According to MS1, Y2PdSe (R-3m) has an average DOS within approximately ±0.4 eV of the Fermi level of 0.632 states/eV per atom.

According to HSE06 hybrid DFT, Pb substituting for Sn in Sn2Si3C2Ge3 (C2) (1 in 6) has a calculated max. energy gap near EF of 0.512 eV and a calculated energy of the lowest unoccupied state relative to the highest occupied state of 0.512 eV.

At the r2SCAN meta-GGA level, orthorhombic FeB4 shows a unit-cell edge length a of 4.509 Å, a b lattice parameter of 5.251 Å and a cell parameter along the c axis of 3.000 Å. When it is measured, a = 4.579, b = 5.298, c = 2.999 Å (orthorhombic Pnnm, single crystal X-ray diffraction, on the paper's own axes).

At the rVV10 level, a nanosheet of LiInI4O12 (P-1) (1-layer-thick film) shows an ionization energy of 7.14 eV.